Computed values

r2SCAN+rVV10 predicts that MoReS<sub>4</sub> (P-6m2, #187) (under an applied pressure of 2 GPa) has a density of states within about 0.2 eV of the Fermi level of 0.500 states/eV per atom.

DFT (PBE) predicts that Cu2PbPAs (P4mm) has a density of states within about 0.2 eV of the Fermi level of 0.367 states/eV per atom.

DFT (PBEsol) gives Na2BaNBr (P4/mmm) a density of states within about 0.2 eV of the Fermi level of 0.325 states/eV per atom.

DFT-LDA predicts that Ga<sub>2</sub>NAs (P3m1, #156) has a density of states within about 0.2 eV of the Fermi level of 0.134 states/eV per atom.

DFT (PBEsol) predicts that MnFeNi<sub>2</sub> (Pmmm, #47) (ε<sub>biax</sub> = -1% in the (100) plane) has a density of states within about 0.2 eV of the Fermi level of 0.944 states/eV per atom, a spin polarisation near the Fermi level of -39.17 % and a largest spin moment on one atom of 3.212 μB.

revPBE gives Pt3Al (Pm-3m) (-1.5% uniaxial strain along [110]) a density of states within about 0.2 eV of the Fermi level of 0.649 states/eV per atom and a mean Fermi velocity of 3.906 10⁵ m/s.

When Pb (Fm-3m) is measured, the plasma energy is 7.36 eV (Drude fit by eye to infrared optical constants). WC predicts that fcc Pb has a density of states within about 0.2 eV of the Fermi level of 0.493 states/eV per atom, a mean Fermi velocity of 14.24 10⁵ m/s, a Drude plasma energy (mean over directions) of 9.459 eV and a resistivity times mean free path, ρλ (mean over directions) of 8.009 10⁻¹⁶ Ω m².

LAK gives HfS<sub>2</sub> (P-3m1, #164) (at the lattice parameters of PtS<sub>2</sub>) a density of states within about 0.2 eV of the Fermi level of 0.037 states/eV per atom.

vdW-DF2 predicts that TaWN<sub>2</sub> (Pmm2, #25) has a density of states within about 0.2 eV of the Fermi level of 0.441 states/eV per atom and a mean Fermi velocity of 4.474 10⁵ m/s.

revPBE predicts that Ni<sub>3</sub>Pt (Fm-3m, #225) has a density of states within about 0.2 eV of the Fermi level of 1.633 states/eV per atom, a mean Fermi velocity of 2.321 10⁵ m/s, a spin polarisation near the Fermi level of -57.21 % and a largest spin moment on one atom of 0.649 μB.

RPBE gives NbTi<sub>3</sub>Si<sub>4</sub> (Pmmm, #47) a density of states within about 0.2 eV of the Fermi level of 0.578 states/eV per atom.

DFT (PBEsol) gives a freestanding sheet of SnMoS<sub>4</sub> a density of states within about 0.2 eV of the Fermi level of 0.383 states/eV per atom.

WC gives ZrTiN<sub>2</sub> (P4/mmm, #123) (+0.5% [001] uniaxial strain) a density of states within about 0.2 eV of the Fermi level of 0.430 states/eV per atom.

DFT-LDA gives Au<sub>2</sub>AlGaSSe<sub>3</sub> (P3m1, #156) (at the lattice parameters of In<sub>2</sub>AlGaSSe<sub>3</sub>) a density of states within about 0.2 eV of the Fermi level of 0.638 states/eV per atom.

r2SCAN+D3(BJ) predicts that CuGaAsCl (R3m) (remark: doubtful) has a density of states within about 0.2 eV of the Fermi level of 0.414 states/eV per atom.

rVV10 predicts that RuPBr (P-6m2) (at 1 GPa) has a density of states within about 0.2 eV of the Fermi level of 0.606 states/eV per atom, a spin polarisation near the Fermi level of 12.05 % and a largest spin moment on one atom of 2.758 μB.

r2SCAN meta-GGA predicts that CoRhAl<sub>2</sub> (P4/mmm, #123) has a density of states within about 0.2 eV of the Fermi level of 0.269 states/eV per atom, a mean Fermi velocity of 4.844 10⁵ m/s, a spin polarisation near the Fermi level of 48.52 % and a largest spin moment on one atom of 0.648 μB.

DFT (PBE) gives a freestanding sheet of HfTiS<sub>2</sub>Se<sub>2</sub> (biaxially strained in plane by +2%) (remark: doubtful) a density of states within about 0.2 eV of the Fermi level of 0.076 states/eV per atom.

r2SCAN+rVV10 gives LaYTe<sub>6</sub> (Amm2, #38) (ε<sub>biax</sub> = +2.4% in the (001) plane) (remark: doubtful) a density of states within about 0.2 eV of the Fermi level of 0.274 states/eV per atom.

DFT (PBEsol) gives TaNi3Cu3Ga (Pmmm) a density of states within about 0.2 eV of the Fermi level of 0.953 states/eV per atom.

DFT (PBEsol) gives WVC2 (Pmm2) (+3% biaxial strain in the (001) plane, other dimensions held) a density of states within about 0.2 eV of the Fermi level of 0.776 states/eV per atom, a mean Fermi velocity of 2.899 10⁵ m/s, an energy relative to the unstrained cell of 43.31 meV/atom and a mean in-plane stress, positive in tension of 23.07 GPa.

DFT (PBE) gives Ag<sub>7</sub>Mg (P-6m2, #187) (at the lattice parameters of Li<sub>7</sub>Mg) a density of states within about 0.2 eV of the Fermi level of 0.339 states/eV per atom.

GFN1-xTB (tight binding) predicts that Si<sub>3</sub>C<sub>2</sub> (Imm2, #44) (under an applied pressure of 20 GPa) has a density of states within about 0.2 eV of the Fermi level of 0.252 states/eV per atom.

DFT (PBEsol) gives LaCoSb<sub>3</sub> (C2/m, #12) a density of states within about 0.2 eV of the Fermi level of 0.454 states/eV per atom.

DFT (PBE) predicts that rock-salt CdTe (at the lattice parameters of HgTe) has a density of states within about 0.2 eV of the Fermi level of 0.446 states/eV per atom and a mean Fermi velocity of 5.255 10⁵ m/s.

DFT-LDA gives TiReTe<sub>4</sub> (P-6m2, #187) (under an applied pressure of 4 GPa) a density of states within about 0.2 eV of the Fermi level of 0.837 states/eV per atom.

DFT (PBE) gives a freestanding sheet of HfZrBi<sub>2</sub>Br<sub>2</sub> (biaxially strained in plane by +0.5%) a density of states within about 0.2 eV of the Fermi level of 0.510 states/eV per atom, an energy relative to the unstrained cell of 0.275 meV/atom and a mean in-plane stress, positive in tension of 0.310 N/m.

LAK predicts that WMo (R3, #146) has a density of states within about 0.2 eV of the Fermi level of 0.385 states/eV per atom.

DFT (PBE) gives a freestanding sheet of CdNiTiTe<sub>4</sub> (biaxially strained in plane by +0.5%) a density of states within about 0.2 eV of the Fermi level of 0.824 states/eV per atom, a spin polarisation near the Fermi level of -2.34 %, a largest spin moment on one atom of 0.153 μB, an energy relative to the unstrained cell of 0.180 meV/atom and a mean in-plane stress, positive in tension of 0.476 N/m.

DFT (PBEsol) predicts that delta-WN (P-6m2, #187) (under an applied pressure of 16 GPa) has a density of states within about 0.2 eV of the Fermi level of 0.464 states/eV per atom and a mean Fermi velocity of 7.681 10⁵ m/s.

DFT (PBE) predicts that Cu<sub>3</sub>Zn<sub>2</sub> (R-3m, #166) has a density of states within about 0.2 eV of the Fermi level of 0.263 states/eV per atom.

DFT (PBEsol) predicts that NaSn<sub>3</sub> (Pm-3m, #221) (-2.4% [001] uniaxial strain) has a density of states within about 0.2 eV of the Fermi level of 0.429 states/eV per atom and a uniaxial stress, positive in tension of -0.812 GPa.